Computed values

crystal & space group & case & functional & remark & result & experiment \\
\hline
PdHf$_{3}$ & P4/mmm, tetragonal & - & PET-OMat-S (machine-learned potential) & - & E$_{f}$ -0.37 eV per atom & - \\
RbHS & P2$_{1}$/m, monoclinic & biaxial ε$_{∥}$ = -0.75%, (010) plane & DFT-r2SCAN & - & V/N 26.4 Å^3/atom & - \\
Bi$_{2}$HgInAs$_{2}$ & Pm, monoclinic & - & PET-OMat-S (machine-learned potential) & - & V/N 28.6 Å^3/atom & - \\
Sc$_{3}$LuS$_{4}$F$_{4}$ & I4mm, tetragonal & biaxial ε$_{∥}$ = +2.25%, (110) plane & DFT-r2SCAN & - & strain energy 8.010 meV per atom; average of the two in-plane principal stresses (tension taken as positive) 3.740 GPa & - \\
Al$_{3}$B$_{2}$P$_{3}$As$_{2}$ & R3m, rhombohedral & biaxial ε$_{∥}$ = +0.75%, (0001) plane & DFT-HSE06 & - & lowest optical phonon frequency at Γ (imaginary shown as negative) 70.33 1/cm & - \\
BiLa$_{3}$Sc$_{4}$O$_{12}$ & P1, triclinic & +2% (001) biaxial strain, out-of-plane dimension fixed & DFT-PBEsol & - & theoretical energy gap 3.41 eV & - \\
Rh$_{4}$As$_{4}$Te$_{3}$S & Cm, monoclinic & - & TASK & - & DOS within ~0.4 eV of E$_{F}$ 0.101 states/eV per atom & - \\
B$_{3}$Al$_{4}$P$_{3}$As$_{4}$ & R3m, rhombohedral & - & DFT-PBEsol & - & elastic tensor component C$_{13}$ 47.89 GPa; elastic tensor component C$_{33}$ 232.8 GPa; elastic tensor component C$_{44}$ 46.74 GPa; ν$_{H}$ 0.248; Vickers hardness (empirical model) 8.567 GPa; polycrystalline P-wave velocity 6.902 km/s & - \\
Al$_{2}$Ga$_{3}$InSb$_{6}$ & Cm, monoclinic & - & PET-OMAD-S (machine-learned potential) & without LO-TO splitting & ω$_{max}$(Γ) 311 1/cm & - \\
InAl$_{2}$MgSr$_{2}$ & Cm, monoclinic & - & MACE-MPA-0 (machine-learned potential) & - & E$_{f}$ -0.26 eV per atom & - \\
Sn$_{2}$Pb$_{2}$SeTe$_{3}$ & R3m, rhombohedral & biaxial ε$_{∥}$ = +1%, (0001) plane & DFT-r2SCAN & - & strain energy 1.959 meV per atom; average of the two in-plane principal stresses (tension taken as positive) 0.705 GPa & - \\
Fr2AgBiCl6 & Fm-3m & - & DFT-r2SCAN & - & direction-averaged optical dielectric constant 3.842; directionally averaged long-wavelength refractive index 1.960; signed birefringence (n$_{ε}$ − n$_{ω}$) 0.000 & - \\
Fe2PtPd & P4/mmm & - & EAM (force field) & - & bulk modulus B$_{0}$ 194 GPa & - \\
GaAl$_{6}$As$_{5}$Bi$_{2}$ & R3m, rhombohedral & - & PET-MAD-S 1.6 (machine-learned potential) & - & Hill shear modulus 33.82 GPa; modulus of elasticity (Hill average) 85.16 GPa; elastic tensor component C$_{11}$ 106.6 GPa; elastic tensor component C$_{12}$ 36.35 GPa; elastic tensor component C$_{13}$ 30.19 GPa; elastic tensor component C$_{33}$ 124.2 GPa & - \\
YAgAu2 & P4/mmm & on the lattice of YRhAu2 & DFT-r2SCAN & - & DOS within ~0.2 eV of E$_{F}$ 0.570 states/eV per atom; mean Fermi velocity ⟨v$_{F}$⟩ 6.017 10⁵ m/s & - \\
Al$_{4}$Ni$_{3}$Y & Im$\bar{3}$m, cubic & - & DFT (LDA) & - & V/N 14.3 Å^3/atom & - \\
Hf$_{3}$S$_{4}$Te$_{2}$ & C2/m, monoclinic & - & r²SCAN+D3(BJ) & - & DOS within ~0.2 eV of E$_{F}$ 0.098 states/eV per atom; Hill shear modulus 20.81 GPa; modulus of elasticity (Hill average) 49.84 GPa; ν$_{H}$ 0.198 & - \\
NaAuCdS2 & P3m1 & - & DFT-PBEsol & - & lowest optical phonon frequency at Γ (imaginary shown as negative) 30.23 1/cm & - \\
Au$_{6}$PdMg & I4/mmm, tetragonal & - & DFT-HSE06 & - & theoretical energy gap 0.00 eV & - \\
Bi$_{2}$Sr$_{2}$Ba & P$\bar{3}$m1, trigonal & cell parameters taken from BaSr$_{2}$Sb$_{2}$ & DFT-HSE06 & - & theoretical energy gap 0.76 eV & - \\
Ge$_{5}$SSe$_{2}$Te$_{2}$ & R3m, rhombohedral & - & DFT-PBEsol & - & lowest optical phonon frequency at Γ (imaginary shown as negative) 42.31 1/cm & - \\
Al$_{2}$GaP$_{3}$ & Imm2, orthorhombic & +1% axial strain in the [100] direction & PET-OMat-S+D3(BJ) (machine-learned potential) & - & direction-averaged lattice contribution to the thermal conductivity at 300 K 40.48 W/(m·K); average lattice thermal conductivity of the isotopically pure crystal at 300 K 41.38 W/(m·K) & - \\
AlGa$_{3}$N$_{3}$P & R3m, rhombohedral & - & DFT-r2SCAN & - & E$_{f}$ -0.57 eV per atom & - \\
L12 Mn$_{3}$Ge & Pm$\bar{3}$m, cubic & +1.2% axial strain in the [001] direction & LAK & doubtful & strain energy 0.172 meV per atom; uniaxial stress (tension positive) 0.402 GPa & - \\
Ga$_{3}$Cd$_{3}$As$_{3}$SeS$_{2}$ & Cm, monoclinic & - & DFT-PBEsol & - & V/N 24.1 Å^3/atom & - \\
PtPdFe$_{2}$Mn$_{2}$ & P2/m, monoclinic & - & MACE-MPA-0 (machine-learned potential) & not the ground state & Hill shear modulus 65.12 GPa; modulus of elasticity (Hill average) 161.8 GPa; ν$_{H}$ 0.243; polycrystalline P-wave velocity 4.255 km/s; v$_{t}$ (polycrystal) 2.480 km/s; Debye temperature (elastic) 342.5 K & - \\
MgAt2 & P42/nmc & - & r²SCAN+D4+SOC & - & hole eff. mass (directional harmonic avg.) 0.442 m_e & - \\
EuGe2-type BaSi$_{2}$ & - & applied [0001]–[1$\bar{1}$00] shear of +5.4% & DFT-PBEsol & - & DOS within ~0.2 eV of E$_{F}$ 0.385 states/eV per atom; mean Fermi velocity ⟨v$_{F}$⟩ 5.714 10⁵ m/s; direction-averaged Drude plasma frequency 4.120 eV; orientation-averaged ρλ product 20.01 10⁻¹⁶ Ω m²; strain energy 11.54 meV per atom; shear stress σ$_{s}$ 2.786 GPa & - \\
PtSi & P4/nmm & - & PET-OMat-S (machine-learned potential) & - & V/N 14.9 Å^3/atom & PtSi (Pnma): volume 14.95 Å³/atom (diffraction) \\
spinel In$_{2}$CdO$_{4}$ & - & biaxial ε$_{∥}$ = +2.4%, (111) plane & DFT-PBEsol & - & V/N 14.2 Å^3/atom & unstrained In2CdO4 (Fd-3m): volume 13.75 Å³/atom (diffraction) \\
ZnMgO$_{2}$ & Pmmn, orthorhombic & biaxial ε$_{∥}$ = -0.75%, (100) plane & DFT-r2SCAN & - & distance from oxygen to the furthest atom in its first coordination sphere 2.151 Å; (100) out-of-plane strain 0.497 % & - \\
LaNi2Si2 & I4/mmm & - & DFT-r2SCAN & doubtful; without LO-TO splitting & ω$_{max}$(Γ) 334 1/cm & - \\